First-principles data

[PET-OMat-S (machine-learned potential)] Ru2PtNi (P4/mmm): V/N = 14 Å3/atom
[PBE] Nb2CoAlS2 (Pm), -1% [100] uniaxial strain: V/N = 15 Å3/atom
[PBE] CoAl (P213), -0.5% uniaxial strain along [001]: V/N = 12 Å3/atom
[vdW-DF-cx] molybdenum phosphide (MoP) (P-6m2), biaxially strained by -2% in the (10-10) plane: V/N = 14 Å3/atom [experiment: unstrained MoP (P-6m2): volume = 14.35 Å³/atom (diffraction)]
[PBE] Na2TaAsO6 (R-3): V/N = 11 Å3/atom
[PBE] hafnium dioxide (HfO2) (Pa-3): V/N = 12 Å3/atom [experiment: HfO2 (P21/c): volume = 11.53 Å³/atom (diffraction)]
[PBEsol] CaMg3 (Fm-3m): V/N = 25 Å3/atom
[SevenNet-l3i5+D3(BJ) (machine-learned potential)] ordered In0.75Ga0.25N (Cm): V/N = 15 Å3/atom
[PBEsol] cubic perovskite PbMoO3 (Pm-3m), at 2 GPa: V/N = 12 Å3/atom
[GFN1-xTB (tight binding)] zinc-blende Si0.5Ge0.5 (F-43m): V/N = 23 Å3/atom
[PET-OMat-S (machine-learned potential)] Si3CGe2 (P3m1), biaxially strained by +1.5% in the (0001) plane: V/N = 18 Å3/atom
[PBEsol] Sc3Co2Si3 (Cmcm), under 2.5 GPa pressure: V/N = 15 Å3/atom
[r2SCAN] Ge3Hf3N8 (P-6), biaxially strained by -2% in the (0001) plane: V/N = 14 Å3/atom
[TPSS] AgIn2Sn2 (Fmm2): V/N = 25 Å3/atom
[PBEsol] Ag2SeP (R-3m): V/N = 18 Å3/atom
[PBEsol] TaTiAl6 (P-6m2): V/N = 16 Å3/atom
[r2SCAN] Sn2ZnO3 (C2/m), biaxially strained by +2% in the (001) plane: V/N = 17 Å3/atom
[PBE+D3(BJ)] W2Mo2SSe7 (P3m1): V/N = 19 Å3/atom
[PET-OMAD-S (machine-learned potential)] Sn3P4 (P6_3/m): V/N = 29 Å3/atom
[PET-OMat-S (machine-learned potential)] WBC (P-6m2): V/N = 9 Å3/atom
[SevenNet-0 (machine-learned potential)] T1-phase sodium niobium oxide (Cmcm), biaxially strained by -1.5% in the (001) plane: V/N = 12 Å3/atom [experiment: unstrained NaNbO3 (Pbcm): volume = 11.88 Å³/atom (diffraction)]
[r2SCAN] delta-tungsten carbide: V/N = 10 Å3/atom [experiment: volume = 10.32 Å³/atom (diffraction)]
[PET-OMat-S (machine-learned potential)] silicon dioxide (SiO2) (Ima2), biaxially strained by +1.5% in the (001) plane: V/N = 19 Å3/atom [experiment: unstrained SiO2 (P3221): volume = 12.58 Å³/atom (298 K, diffraction)]
[PBE+D3(BJ)] NbW3SSe7 (P3m1), +2% uniaxial strain along [1-100]: V/N = 20 Å3/atom
[PBE] ScInAl2N4 (P3m1), under 3 GPa pressure: V/N = 13 Å3/atom
[PET-OMAD-S (machine-learned potential)] LiMgIn2 (F-43m): V/N = 22 Å3/atom
[PBE+D3(BJ)] GeF2 (Pnma): V/N = 16 Å3/atom [experiment: GeF2 (P212121): volume = 16.73 Å³/atom (diffraction)]
[PBE] D022 TaGa3: V/N = 16 Å3/atom [experiment: volume = 16.05 Å³/atom (diffraction)]
[GFN1-xTB (tight binding)] CoNi4Si10 (Immm), biaxially strained by +2.4% in the (001) plane: V/N = 15 Å3/atom
[PBEsol] GdZnTl (P6_3/mmc), biaxially strained by -0.8% in the (0001) plane: V/N = 22 Å3/atom
[PBEsol] Ce2HfO6 (Immm): V/N = 12 Å3/atom
[PBE] cubic boron arsenide (F-43m): V/N = 14 Å3/atom [experiment: volume = 13.63 Å³/atom (diffraction)]